At the Boltzmann equation in r²SCAN+U level, PtNiDy2O6 (P21/c) (temperature: 300) (remark: without scattering by spins) shows an average lattice thermal conductivity at room temperature from the Boltzmann transport equation with r2SCAN+U of 4.50 W/m-K and a smallest principal value of the lattice thermal conductivity tensor at room temperature from the Boltzmann transport equation with r²SCAN+U of 3.68 W/m-K.
At the r²SCAN+rVV10 level, Ba2TeO5 (C2/c) shows a volume of 16 Å3/atom.
According to AMSET without the carriers' screening of phonons (r²SCAN's bands fitted to HSE06's, with spin-orbit coupling), Tl2MgSnTe4 (I-42m) has a hole mobility at 600 K (AMSET) of 15 cm² V⁻¹ s⁻¹, an AMSET power factor S²σ at optimal hole doping at 600 K of 3.5 μW/(cm K²), a p-type Seebeck coefficient S (10¹⁹ cm⁻³, 600 K, AMSET) of 302 uV/K, a p-type zT_max at 600 K for an assumed κ_lat of 0.18, an AMSET-calculated p-type mobility at 600 K along the axis with the second-highest mobility of 21 cm² V⁻¹ s⁻¹ and a 1/τ_POP (holes, pure crystal, 600 K) of 241.2 per ps.
At the r2SCAN meta-GGA level, Cd3Ti4 (I4/mmm) shows a G of 29 GPa and an elastic modulus (E) of 79 GPa.
According to r²SCAN+rVV10, BeCsSbSe3 (P21/c) has a volume of 31 Å3/atom.
At the r²SCAN, for the best-conducting or the mean polarisation level, ZrTiC (C2/m) (remark: above a zero of ε1 at 1.94 eV that is too damped to count) shows an energy of the lowest-lying plasmon mode for the most conducting or the mean polarization of 17.06 eV.
According to r²SCAN with independent particles and HSE06's gap, α-BiB3O6 (C2) has an Abbe number Vd of 41.3, a variation of the optical absorption onset with polarisation of 0.33 eV, a high-frequency dielectric constant ε∞ in the independent-particle approximation of 3.14, a maximum theoretical power conversion efficiency (PCE) of a solar absorber layer 500 nm thick of 0.0 % and an absorption coefficient at 589 nm of 0.00 per μm. In experiments on BiB3O6 (C2), the electronic permittivity is 2.9 (monoclinic, single crystal, along b, 300 K, polarized IR reflectivity).
According to harmonic phonons (r²SCAN+U, with PBEsol+U's Born charges), Ti2CoO5 (Cmcm) has a lowest q = 0 optical phonon wavenumber at the r2SCAN+U level (negative for an unstable mode) of 105 cm^-1, a max. phonon frequency at q = 0 (r2SCAN+U, without NAC) of 776 cm^-1, a minimum phonon frequency over cell-doubling q-points calculated with r2SCAN+U (negative values indicate imaginary modes) of 64 cm^-1, a lowest phonon frequency ω_min in r2SCAN+U (negative if imaginary, otherwise set to 0) of 0 cm^-1, a maximum phonon frequency (r2SCAN+U) of 859 cm^-1 and an average vibrational frequency from r2SCAN with a Hubbard U correction of 377 cm^-1.
At the r2SCAN meta-GGA level, DyTiSbO6 (Pna21) (window: 700 1400) shows a position of the strongest Raman peak between 700 and 1400 cm⁻¹ of 833 cm^-1, an absolute Raman efficiency of the dominant line in the 700–1400 cm⁻¹ window of 6.4 10⁻⁹ per cm and steradian, a Raman efficiency summed over all non-longitudinal modes between 700 and 1400 cm⁻¹ of 11.2 10⁻⁹ per cm and steradian, a fraction of the full spectrum's integrated Raman intensity due to the strongest line from 700 to 1400 cm⁻¹ of 1 % and a frequency of the highest optical mode at q = 0 neglecting LO–TO splitting of 833 cm^-1.
According to r2SCAN meta-GGA, Sn3Ru4Sc (I4/mmm) has a net magnetic moment μ of 0.0 μB/atom.
According to r2SCAN meta-GGA, the (013) surface of Ba2YCu2CoO7 (Pmmm) has a surface energy of 0.9 J m⁻².
At the strained cells' levels (r²SCAN, without spin-orbit coupling) level, Zn3BeTe4 (I-42m) (temperature: 900, bands: hse06, carriers: holes, doping: 19) shows a hole deformation potential Ξh of 2.0 eV.
At the r2SCAN meta-GGA level, Al2Fe5B (I4/mcm) shows a net magnetic moment μ of 1.4 μB/atom.
At the r2SCAN meta-GGA level, the (101) surface of Li2SnSe3 (Cc) shows a surface energy of 0.4 J m⁻².
According to Meep, on r²SCAN, Ti2GaSb3 (P-4m2) has an extinction ratio of the wire-grid polariser at a wavelength of 365 nm of 41.9 dB and a transmission of the wire grid at 365 nm of 63 %.
According to r²SCAN+rVV10, ordered Mg0.8Zn0.2Se (Cmc21) has a G of 18 GPa and an elastic modulus (E) of 50 GPa.